First-principles data

Crystal; Space group; Case; Method; Remark; Result; experiment
BaCu2GeS4; P3121; neutral S vacancy (site 2 of 2), 24-atom cell, from the pure elements; PET-OMat-S (machine-learned potential); -; energy of formation 1.75 eV; -
CePtSi; No. 109; -; HSE; -; computed energy band gap 0.00 eV; band gap 0 eV (a metal, no gap)
YbIn2O4; R-3m; -; GGA-PBEsol; -; average volume per atom 14.4 Å^3/atom; -
Mg3RhZn8; No. 160; -; optB86b-vdW; doubtful: it includes the strain energy of another functional's geometry; formation energy per atom -0.18 eV/atom; -